Ga<sub>4</sub>Al<sub>2</sub>P<sub>5</sub>Sb (P3m1), fixed Ga<sub>4</sub>Al<sub>2</sub>As<sub>5</sub>Sb cell by GGA-PBEsol → lowest zone-center optical phonon frequency (negative if imaginary) 41.97 cm⁻¹
zinc-blende ZnO by rSCAN → V/N 11.8 Å³/atom; vs measured: ZnO (P63mc): volume 11.90 Å³/atom (293 K, diffraction)
CaOBr (C2/m) by revTPSS → calculated lowest direct band-gap energy E<sub>dir</sub> 3.762 eV
BiSb<sub>3</sub>P<sub>4</sub>O<sub>4</sub> (P1) by rVV10 → V/N 21.5 Å³/atom
LiZn<sub>2</sub>GaS<sub>4</sub> (I-42m) by SG4 (remark: doubtful: it includes the strain energy of another functional's geometry) → heat of formation -0.86 eV per atom
ordered Mo<sub>0.625</sub>W<sub>0.375</sub> (Cmmm) by r²SCAN → theoretical density 13.60 g/cm^3, mean nearest-neighbour distance 2.732 angstrom, a 6.321 angstrom, b 8.930 angstrom, unit cell dimension c 4.460 angstrom, average Mo-site bond length (first coordination sphere) 2.832 angstrom
Ni<sub>9</sub>Ga<sub>2</sub>Ge (P-3m1) by PET-OMat-S (machine-learned potential) → bulk elastic modulus 183 GPa
AlBN2 (Pm), -1.5% biaxial strain in the (100) plane by DFT-LDA → V/N 9.0 Å³/atom
IrSbTe (P2<sub>1</sub>3) by DFT-LDA → calculated band-gap energy 0.65 eV
Cd<sub>2</sub>Zn<sub>3</sub>SSe<sub>4</sub> (R3m), biaxial ε<sub>∥</sub> = -3%, (11-20) plane by HSE → strain component in the direction normal to (11-20) 2.764 %
Sc<sub>2</sub>Ni<sub>2</sub>Te (P-6m2), fixed Y<sub>2</sub>Ni<sub>2</sub>Te cell by HSE12s → calculated band-gap energy 0.00 eV
TaTiNb<sub>4</sub>Si<sub>4</sub> (P4/m), biaxial ε<sub>∥</sub> = -0.5%, (001) plane by GGA-PBEsol (remark: without LO-TO splitting) → highest optical phonon frequency at Γ 488 cm⁻¹